CdNi2O4 in I41/amd by PBE -> volume per atom 11.3 Å^3/atom
SnS in Pnma by PET-MAD-S 1.6 (machine-learned potential) -> volume per atom 25.3 Å^3/atom [experiment: volume = 24.19 Å³/atom (diffraction)]
cubic LiI in Fm-3m, No. 225 by PET-OMAD-S (machine-learned potential) -> volume per atom 25.7 Å^3/atom [experiment: volume = 27.00 Å³/atom (diffraction)]
Sn5Si3 in P-43m by GFN1-xTB (tight binding) -> volume per atom 28.9 Å^3/atom
3R-TaS2 by PBE+D3(BJ) -> volume per atom 18.7 Å^3/atom [experiment: TaS2 (Fmm2): volume = 35.06 Å³/atom (diffraction)]
B2 NiAl in Pm-3m by PBE -> volume per atom 12.2 Å^3/atom [experiment: volume = 11.96 Å³/atom (diffraction)]
monoclinic Na2PS3 in C2/m, No. 12 by PBEsol -> volume per atom 22.5 Å^3/atom
cubic ordered HgSe0.25S0.75 in P-43m, No. 215 by PET-OMAD-S (machine-learned potential) -> volume per atom 26.2 Å^3/atom
Pb2TeS in P4/mmm by PBE -> volume per atom 32.0 Å^3/atom
HfZrO4 in I41/a by MACE-MPA-0 (machine-learned potential) -> volume per atom 11.5 Å^3/atom
rhombohedral ordered LiCl0.5I0.5 in R-3m, No. 166 by RPBE -> volume per atom 23.8 Å^3/atom
tetragonal SrSnO3 in I4/mcm, No. 140 by rigid-ion Morse (force field) -> volume per atom 13.4 Å^3/atom [experiment: SrSnO3 (Pnma): volume = 13.13 Å³/atom (diffraction)]
cubic PdAu in Pm-3m, No. 221 by PW91 -> volume per atom 16.8 Å^3/atom
hexagonal antiperovskite Ba3NSb in P63/mmc by vdW-DF-C09 -> volume per atom 31.6 Å^3/atom
hexagonal Al3Nb3N8 in P-6, No. 174 by SevenNet-l3i5 (machine-learned potential) -> volume per atom 14.4 Å^3/atom
Ag2Au3In5 in Pm by PBEsol -> volume per atom 21.0 Å^3/atom